Pd2ZrTe2 (I-42d)
functional: HSE06
theoretical smallest direct band-gap energy Eg,dir: 0.88 eV

CsGaH₄ (F4̄3m)
functional: HSE06
theoretical smallest direct band-gap energy Eg,dir: 5.88 eV

RbAg₃Te₂ (C2/m)
functional: HSE06
theoretical smallest direct band-gap energy Eg,dir: 1.01 eV

HfSnN2 (R3m)
functional: PBE
theoretical smallest direct band-gap energy Eg,dir: 1.70 eV

GeO₂ (R3)
functional: HSE06
theoretical smallest direct band-gap energy Eg,dir: 5.90 eV
experiment: GeO2 (rutile, P42/mnm): band gap 4.6 eV (single crystal, spectroscopic ellipsometry)

Li₂PdAt₆ (P3̄1m)
functional: HSE06
theoretical smallest direct band-gap energy Eg,dir: 0.96 eV

Pb₂Th₅O₁₂ (I4/mmm)
functional: HSE06
theoretical smallest direct band-gap energy Eg,dir: 3.86 eV

Ag2Cd5In4Se12 (P21)
functional: HSE06
theoretical smallest direct band-gap energy Eg,dir: 1.45 eV